DFT results

DD-r2SCANH with spin-orbit coupling gives Mg3MoO6 (R-3) a DD-r²SCANH E_g(min. direct) − E_g(fundamental) of 0.12 eV.

r2SCAN predicts that Nd2RuC4 (Ibam) has an E_form of -0.30 eV per atom.

r2SCAN+rVV10 predicts that a (21-30)-oriented SrPt5 surface (P6/mmm) has a WF of 4.12 eV.

r2SCAN gives a (111)-oriented cesium aluminate surface (Fd-3m) an ionization energy of 2.96 eV.

HSE06 gives Mg2SnGeP4 (I-4) a theoretical band gap E_g of 2.25 eV.

r2SCAN+rVV10 gives a (120)-oriented Nb5Sb4 surface (I4/m) a surface energy of 1.22 J m-2.

r2SCAN+rVV10 predicts that a (0001)-oriented lead metagermanate surface (R-3) has an ionization energy of 5.18 eV.

r2SCAN predicts that Ba2HfTiO6 (P4/mmm) has an E_form of -3.52 eV per atom.

AMSET without the carriers' screening of phonons (r2SCAN's bands fitted to HSE06's, with spin-orbit coupling) gives half-Heusler TiPdSn (F-43m) a relative contribution of polar optical phonons to hole scattering in the pure crystal at 600 K of 86 %, an AMSET p-type PF_best/PF_worst at 600 K and the optimal doping for the best axis of 1.0, a p-type PF_max (AMSET, best axis, 600 K) of 94.6 μW/(cm K²), a hole conductivity σ_p from AMSET (10¹⁹ holes/cm³, 600 K) of 41 S/cm and a μ_h (p = 10¹⁹ cm⁻³, 600 K, AMSET) of 25 cm² V⁻¹ s⁻¹.

r2SCAN+U gives CuNbO3 (C2/m) a theoretical direct band gap of 1.77 eV. As measured, CuNbO3 (C2/m) has a smallest direct gap of 2.09 eV (powder, diffuse reflectance).

G₀W₀@r2SCAN predicts that A15 Mo3Pt has a G0W0 electron lifetime at 2 eV of 7.0 fs, an electron λ_inel (2 eV, G₀W₀) of 2.58 nm, an electron λ_inel (5 eV, G₀W₀) of 1.0 nm, a G0W0 quasiparticle lifetime of holes 2 eV below the Fermi level of 6.1 fs and a G0W0 hole inelastic mean free path at 2 eV of 2.0 nm.

r2SCAN predicts that Ag2PSe4 (I-42m) has a ρ_calc of 4.92 g cm⁻³, an E_compound − E_competing phases of 59 meV/atom, a cohesive energy per atom of 2.84 eV per atom and a N(E_F) of 0.60 per eV per atom.

phonons alone in r2SCAN, at 300 K predicts that YNiRh2Si2 (Imma) has an electron MFP at room temperature (r²SCAN, incl. SOC correction if any) of 12.5 nm and a phonon-limited electrical resistivity at room temperature of 21.13 μΩ·cm.

Meep, on r2SCAN+U with the gap of HSE06 gives orthorhombic chromium orthovanadate (Cmcm) (gap: HSE06, wavelength: 193, period: 100, width: 30, height: 240) a wire-grid PER at 193 nm of 54.1 dB and a 193 nm transmittance as a wire-grid polarizer of 10 %.

HSE06 gives corundum-type gallia a net spin moment of 0.00 Bohr magnetons per atom.

r2SCAN+rVV10 predicts that freieslebenite (AgPbSbS3) has a G of 15 GPa and an elastic modulus of 40 GPa.